FeCo2Ga (Fm-3m) | mBEEF | magnetic moment 1.26 μB/atom [measured: saturation moment per atom = 1.26 μB]
rhombohedral MgSnPAs (No. 160) | r2SCAN-L | volume 26.3 Å³/atom
tetragonal NbMo4Pt2Cu (No. 115) | vdW-DF-cx | density of states within about 0.2 eV of the Fermi level 0.769 states/eV per atom
rhombohedral HfCoGe2Si2 (No. 160) | r²SCAN | density of states within about 0.2 eV of the Fermi level 0.250 states/eV per atom | Drude plasma energy (mean over directions) 4.129 eV | Drude plasma energy (in the basal plane) 3.925 eV | Drude plasma energy (along c) 4.509 eV | resistivity times mean free path, ρλ (mean over directions) 19.00 10⁻¹⁶ Ω m² | resistivity times mean free path, ρλ (in the basal plane) 20.93 10⁻¹⁶ Ω m²